Calculated properties

Boltzmann equation in r2SCAN+rVV10 gives Cu2In2Se3S [C2, #5] a fraction of the phonon thermal conductivity carried by interband tunneling at room temperature (r2SCAN BTE) of 1.59 %, a highest-to-lowest directional ratio of lattice thermal conductivity κl at room temperature obtained by solving the BTE with r2SCAN force constants of 1.08, a lattice contribution to the thermal conductivity along the least conducting axis at room temperature, calculated by solving the BTE with the r²SCAN functional of 6.78 W/mK, a mean relative phonon linewidth at room temperature (dispersion-corrected r2SCAN) of 3.3 % and an orientation-averaged phonon thermal conductivity at room temperature from r²SCAN Boltzmann transport calculations of 7.01 W/mK.
r2SCAN+rVV10 predicts that Mg4CdTe5 [I-4, #82] has an E_form of -0.93 eV/atom.
r²SCAN gives La5Cu2Au3Al15 [I4mm, #107] a shear modulus of 55 GPa and an elastic modulus (E) of 137 GPa.
r²SCAN predicts that MgTiNi [P4/nmm, #129] has a volume of 15.7 A^3/atom.
r2SCAN+rVV10 predicts that ScSCl [Pmmn, #59] has a bulk modulus K of 33 GPa.
r2SCAN, at 300 K with vibrations gives Ca2Hf7O16 [R-3, #148] a phonon-corrected volume V at room temperature from the r2SCAN meta-GGA of 12.31 A^3/atom. When it is measured, the volume is 12.21 Å³/atom (diffraction).
r2SCAN+rVV10 gives Tl2TeI6 [P2_1/c, #14] a calculated Kane parameter Ep for the transition across the lowest direct bandgap of 0.60 eV and a calculated absorption onset offset E_onset − Eg of 0.15 eV.
phonons alone in PBEsol, at 300 K gives alpha-tantalum hemicarbide [P-3m1, #164] an electron mean free path λ (300 K) of 17.6 nm.
r2SCAN+U gives Sr4Cu2O7 [Cmmm] a bulk modulus K of 58 GPa.
r2SCAN+U, with HSE06's ε∞ gives CaLaFeMoO6 [P2_1, #4] a total (electronic + ionic) dielectric constant of 29.2.
r²SCAN predicts that V5Cr [Cmmm, #65] has a maximum atomic magnetic moment μ_max of 1.11 μB, a Js of 0.18 T, a modulus of the electron spin polarization P(EF) of 3 % and a magnetic energy difference ΔE = E_other − EFM (lowest-energy other order) of -13 meV per magnetic atom.
strained cells' stresses (r2SCAN) predicts that InGa2Te3 [C2/m, #12] has a longitudinal (P-wave) modulus fed into AMSET of 27 GPa.
an optimally tuned hybrid with spin-orbit coupling predicts that CuGe12Si16P3 [P1] has a calculated energy gap of 0.48 eV.
r²SCAN predicts that MgCd2Se3 [Imm2, #44] has a calculated energy gap of 1.70 eV.
HSE gives GaVO4 [I-4] an E_form of -2.23 eV/atom.
r2SCAN, of the electrons alone, at long wavelengths gives NaLi2ErI6 [C2] a birefringence Δn of 0.089 and a real part of the refractive index of 1.933.
r²SCAN predicts that BeSiAsP [Cc, #9] has an E_form of -0.37 eV/atom.
r2SCAN+rVV10 gives Ni4GaGe3 [Pmc2_1, #26] a shear modulus of 72 GPa and an elastic modulus (E) of 187 GPa.
r2SCAN+rVV10 predicts that BaAu2SiSe4 [I222, #23] has a net magnetic moment μ of 0.00 Bohr magnetons per atom.
r2SCAN+rVV10 predicts that Cu3In3O8 [P2_1/c, #14] has a bulk modulus K of 148 GPa.
r²SCAN predicts that Sc2SiSe [R-3m] has a crystallographic density Dx of 3.96 g/cm^3, an energy relative to competing phases of 57 meV/atom, a crystal binding energy relative to isolated atoms of 5.13 eV/atom and an electronic density of states at the Fermi level N(EF) of 0.17 per eV per atom.
r²SCAN gives CsPbLaF6 [Imm2] a bulk modulus K of 59 GPa.
r²SCAN gives Ba4P2O [Cmce] a net magnetic moment μ of 0.00 Bohr magnetons per atom.
r²SCAN gives Ba2MnTe3 [Pnma, #62] a shear modulus of 17 GPa and an elastic modulus (E) of 44 GPa.
perturbation theory (r2SCAN) predicts that Al2TeSe2 [I4_1md, #109] has a high-frequency dielectric constant ε∞ used in the AMSET calculation of 5.5.
r2SCAN+rVV10, for the best-conducting or the mean polarisation predicts that BaLa3Te4 [Cmmm] (remark: above a zero of ε1 at 1.62 eV that is too damped to count) has a lowest plasmon energy ħω_p (highest-conductivity or averaged polarization) of 9.91 eV.
r²SCAN gives Sr2ZnF2 [I4/mmm, #139] a maximum atomic magnetic moment μ_max of 0.17 μB, a Js of 0.00 T, a modulus of the electron spin polarization P(EF) of 0.00 % and a magnetic energy difference ΔE = E_other − EFM (lowest-energy other order) of -24 meV per magnetic atom.
r²SCAN gives PbAl4O7 [C2/c] a thermal-conductivity-weighted median phonon mean free path at room temperature from r2SCAN BTE calculations of 9.2 nm, an isotropic average of the lattice thermal conductivity tensor at room temperature without isotopic disorder (phonon Boltzmann equation, r2SCAN meta-GGA) of 5.02 W/mK and a four-phonon contribution to the total scattering rate of heat-carrying phonons at room temperature (BTE, r2SCAN) of 10.6 %.
HSE gives Ra5Nb4O15 [P-3m1, #164] a calculated Eg^dir of 4.16 eV and a calculated band gap including spin-orbit coupling of 4.06 eV.
r2SCAN+rVV10 predicts that a (0 0 1)-oriented Y3ZrO surface [P4/mmm, #123] has a γ_surf of 1.27 J m⁻².
r2SCAN+rVV10 predicts that rock-salt hafnium carbide has a volume of 12.4 A^3/atom.
r2SCAN+U predicts that ZrV2O6 [Cm] (remark: without LO-TO splitting) has a highest-frequency Γ mode without LO–TO splitting of 815 cm⁻¹.